Calculated properties

formula & symmetry & case & functional & remark & result & lab value \\
\hline
rhombohedral CdPbS$_{2}$ & R$\bar{3}$m & constrained to the PbCdSe$_{2}$ lattice & PBEsol & - & average distance from each atom to its closest neighbor 2.887 Å; average distance from the S site to its 6 nearest neighbors 2.937 Å & - \\
monoclinic ordered MgS$_{0.25}$Se$_{0.75}$ & Pm & [001] axis strained uniaxially by -3.6% & HSE06@PBE & - & calculated direct band gap 3.641 eV & - \\
orthorhombic cobalt digermanide & Cmce & (001) plane strained biaxially by -0.5% & PBE & - & DOS near E$_{F}$ (about ±0.4 eV) 0.401 states/eV per atom & - \\
monoclinic AlN$_{5}$Sc$_{3}$Y & Cm & (010) plane strained biaxially by +1% & SCAN & - & V/N 12 Å³/atom & - \\
tetragonal As$_{2}$CsFeNi & I$\bar{4}$m2 & - & PET-OMat-S (machine-learned potential) & - & B$_{0}$ 39 GPa & - \\
rhombohedral Ag$_{2}$Cu$_{3}$ & R$\bar{3}$m & - & SevenNet-l3i5 (machine-learned potential) & without LO-TO splitting & highest-frequency Γ mode without LO–TO splitting 247 1/cm & - \\
monoclinic ordered Sn$_{0.25}$Ge$_{0.25}$Si$_{0.5}$O$_{2}$ & C2 & (010) biaxial strain, ε$_{∥}$ = +2%, ε$_{⊥}$ = 0 & r2SCAN & - & strain-induced change in total energy 0.605 meV/atom; mean in-plane normal stress in the tension-positive convention 0.762 GPa & - \\
monoclinic ordered NbSe$_{0.25}$Te$_{1.75}$ & Pm & - & rVV10 & - & volumetric mass density 6.721 g/cm3; average distance from each atom to its closest neighbor 2.776 Å; a-axis lattice constant 6.427 Å; b lattice parameter 3.706 Å; unit-cell edge length c 13.94 Å; cell angle beta (conventional cell) 91.74 ° & - \\
NiCu7 & Fm-3m & - & PBEsol & - & DOS near E$_{F}$ (about ±0.2 eV) 0.321 states/eV per atom & - \\
GaAl & Cmmm & - & optB86b-vdW & - & V/N 18 Å³/atom & - \\
monoclinic BiSb$_{3}$SeTe$_{5}$ & Cm & (010) biaxial strain, ε$_{∥}$ = +2.4%, ε$_{⊥}$ = 0 & SevenNet-0+D3(BJ) (machine-learned potential) & - & strain-induced change in total energy 8.845 meV/atom; mean in-plane normal stress in the tension-positive convention 1.667 GPa & - \\
Hf2S2SeTe & Pm & -1% uniaxial strain along [010] & PBE+D3(BJ) & - & strain-induced change in total energy 0.813 meV/atom; longitudinal stress in uniaxial tension (+) or compression (−) -0.982 GPa & - \\
orthorhombic ordered Ba$_{0.5}$Sr$_{0.5}$ZrO$_{3}$ & Amm2 & (010) plane strained biaxially by +3% & PET-OMat-S (machine-learned potential) & - & strain-induced change in total energy 21.16 meV/atom; mean in-plane normal stress in the tension-positive convention 7.074 GPa & - \\
tetragonal ordered GaP$_{0.5}$As$_{0.5}$ & P$\bar{4}$m2 & constrained to the In$_{2}$PAs lattice & GFN1-xTB (tight binding) & - & Voigt–Reuss–Hill shear modulus 25.02 GPa; polycrystalline Young's modulus (Hill) 57.66 GPa; elastic stiffness coefficient c$_{11}$ 63.12 GPa; elastic stiffness coefficient c$_{12}$ 7.42 GPa; elastic stiffness coefficient c$_{13}$ 12.76 GPa; elastic stiffness coefficient c$_{33}$ 56.63 GPa & - \\
PtPdNi2Ge4 & Pm & - & BLYP & doubtful: it includes the strain energy of another functional's geometry & enthalpy of formation -0.2 eV per atom & - \\
orthorhombic ordered Hf$_{0.5}$Zr$_{0.5}$VO$_{4}$ & C222 & - & PBE & - & net spin moment 0.2 μ_B/atom & - \\
orthorhombic ordered Hf$_{0.75}$Zr$_{0.25}$O$_{2}$ & Amm2 & [100] axis strained uniaxially by -0.8% & optB88-vdW & - & orientationally averaged effective hole mass (harmonic average) 1.246 m_0; strain-induced change in total energy 0.499 meV/atom; longitudinal stress in uniaxial tension (+) or compression (−) -1.844 GPa & - \\
trigonal C$_{6}$Ta$_{4}$VW & P3m1 & constrained to the Ta$_{4}$WZrC$_{6}$ lattice & PBE & - & average distance from each atom to its closest neighbor 2.234 Å; average distance from the V site to its 6 nearest neighbors 2.203 Å & - \\
rhombohedral AuSSbSe & R3m & - & PBE & doubtful: it includes the strain energy of another functional's geometry & enthalpy of formation -0.1 eV per atom & - \\
rock-salt silicon carbide & - & - & SevenNet-l3i5 (machine-learned potential) & - & B$_{0}$ 304 GPa & SiC (3C, F-43m): bulk modulus 227 GPa (Raman) \\
monoclinic silver(II) oxide & - & (001) plane strained biaxially by +1.6% & PBE & - & strain-induced change in total energy 1.440 meV/atom; mean in-plane normal stress in the tension-positive convention 1.175 GPa & - \\
La2O3 & Pnma & - & PBE & - & V/N 16 Å³/atom & La2O3 (Ia-3): volume 18.62 Å³/atom (diffraction) \\
cubic SrF2 & Fm-3m & - & PBE+D3(BJ) & - & calculated band-gap energy 6.8 eV & - \\
cubic trichromium silicide & Fm$\bar{3}$m & (110) plane strained biaxially by +3% & PBEsol & doubtful & net spin moment 0.4 μ_B/atom & - \\